DFT results

formula, space group, system, method, remark, result, experimental value
Cu4Ga2NbSc, "P4/mmm, #123", -, rMS-RPBEl, doubtful: it includes the strain energy of another functional's geometry, enthalpy of formation -0.09 eV atom⁻¹, -
GeNbSiZr, "Pmmm, #47", -, MACE-MPA-0 (machine-learned potential), -, K0 139 GPa, -
AlTa3, "P4/mmm, #123", on the lattice of V3Al, HSE06, -, density of states within about 0.2 eV of the Fermi energy 0.352 states/eV per atom; avg. Fermi velocity vF 7.083 10⁵ m/s, -
ordered Ga1.25Al0.75NSb, "R3m, #160", -, r2SCAN, -, enthalpy of formation -0.24 eV atom⁻¹, -
FeNi12Pt3, "P4/mmm, #123", -, PBEsol+DMFT, -, largest local d moment surviving at long times in the paramagnet 2.545 μ_B; max. instantaneous d moment 2.759 μ_B, -
ordered ZnS0.5Se0.5, "Cm, #8", -0.5% uniaxial strain along [100], r2SCAN, -, d_max from S to its first coordination shell 2.361 Å; average lateral strain 0.147 %, -
OSc4Zr, "C2/c, #15", -, MS1, -, calculated VBM–CBM gap 0.00 eV, -
MgRhNiIn, F-43m, -, PET-OMat-S (machine-learned potential), -, VRH shear modulus G 36.03 GPa; modulus of elasticity (Hill average) 98.38 GPa; elastic stiffness coefficient c11 135.7 GPa; elastic stiffness coefficient c12 114.9 GPa; elastic stiffness coefficient c44 77.04 GPa; ν_VRH 0.365, -
Au2Pt3Ti, "Cmmm, #65", -, r²SCAN+rVV10, -, enthalpy of formation -0.50 eV atom⁻¹, -
ordered Mg0.4Cd0.2Zn0.4Se, "I-4m2, #119", on the lattice of Mg2CdZn2S5, SevenNet-0 (machine-learned potential), -, elastic stiffness coefficient c44 16.80 GPa; ν_VRH 0.441; aggregate compressional wave velocity VP 4.590 km s⁻¹; isotropic aggregate VS 1.496 km s⁻¹; elastic Debye temperature θD 179.6 K, -
Ca2NSbZn, "P21/m, #11", -0.5% biaxial strain in the (100) plane, optB88-vdW, -, volume 21.9 Å3/atom, -
ScNi4Li, F-43m, -, SevenNet-l3i5 (machine-learned potential), -, lowest optical phonon frequency at Γ (imaginary shown as negative) 120.3 cm-1, -
AuSn2, Pbca, -, r2SCAN, -, volume 24.7 Å3/atom, volume 23.72 Å³/atom (diffraction)
Cu4Ni3Rh, "I4/mmm, #139", -, MACE-MPA-0 (machine-learned potential), -, volume 12.0 Å3/atom, -
R-Nb2O5, "C2/m, #12", -, rVV10, -, VRH shear modulus G 50.99 GPa; modulus of elasticity (Hill average) 137.6 GPa; ν_VRH 0.349; aggregate compressional wave velocity VP 7.086 km s⁻¹; isotropic aggregate VS 3.414 km s⁻¹; elastic Debye temperature θD 469.5 K, "Nb2O5 (P2/m): shear modulus 58.5 GPa (polycrystal, 295 K, sonic resonance), Poisson's ratio 0.32 (polycrystal, 295 K, sonic resonance); Nb2O5 (phase not stated): Young's modulus 150 GPa (ceramic, 293 K, hot pressed, approximate value)"
ordered InP0.6Sb0.4, "Imm2, #44", -, GAM, -, volume 30.7 Å3/atom, -
TaIr7, Fm-3m, -, HSE03, -, calculated VBM–CBM gap 0.00 eV, -
AlGa4InN6, "R3, #146", -1% biaxial strain in the (11-20) plane, HSE06, -, unit-cell parameter a 5.561 Å; c-axis lattice parameter 15.53 Å; ρ 5.996 g/cm3; mean nearest-neighbour distance 1.928 Å; shortest Ga–X distance (X in the first shell) 1.927 Å; d_max from Ga to its first coordination shell 1.993 Å, -
GaO4Os, "P21/c, #14", "+1% biaxial strain in the (100) plane, other dimensions held", vdW-DF-cx, -, density of states within about 0.4 eV of the Fermi energy 0.559 states/eV per atom, -
ordered Zr0.5Ti0.5Se2, "P2/m, #10", -, vdW-DF3-opt2, -, density of states within about 0.2 eV of the Fermi energy 0.223 states/eV per atom, -
BaCuS2TeY, "Cmcm, #63", on the lattice of BaLaCuS2Te, HSE06, -, calculated VBM–CBM gap 1.47 eV, -
CoGeOs2, "F-43m, #216", -, SevenNet-0 (machine-learned potential), without LO-TO splitting, highest-frequency Γ mode without LO–TO splitting 113 cm-1, -
HfS3TeV, "P3m1, #156", +1.5% biaxial strain in the (0001) plane, TM, -, density of states within about 0.2 eV of the Fermi energy 0.444 states/eV per atom; electron spin polarization in an energy window around EF 75.55 %; largest local magnetic moment (spin contribution) 1.333 μ_B, -
MnPSr, "P4/nmm, #129", at 1.5 GPa, PBEsol, -, unit-cell parameter a 3.728 Å; c-axis lattice parameter 8.962 Å; ρ 4.627 g/cm3; mean nearest-neighbour distance 2.518 Å; shortest Sr–X distance (X in the first shell) 3.023 Å; d_max from Sr to its first coordination shell 3.336 Å, -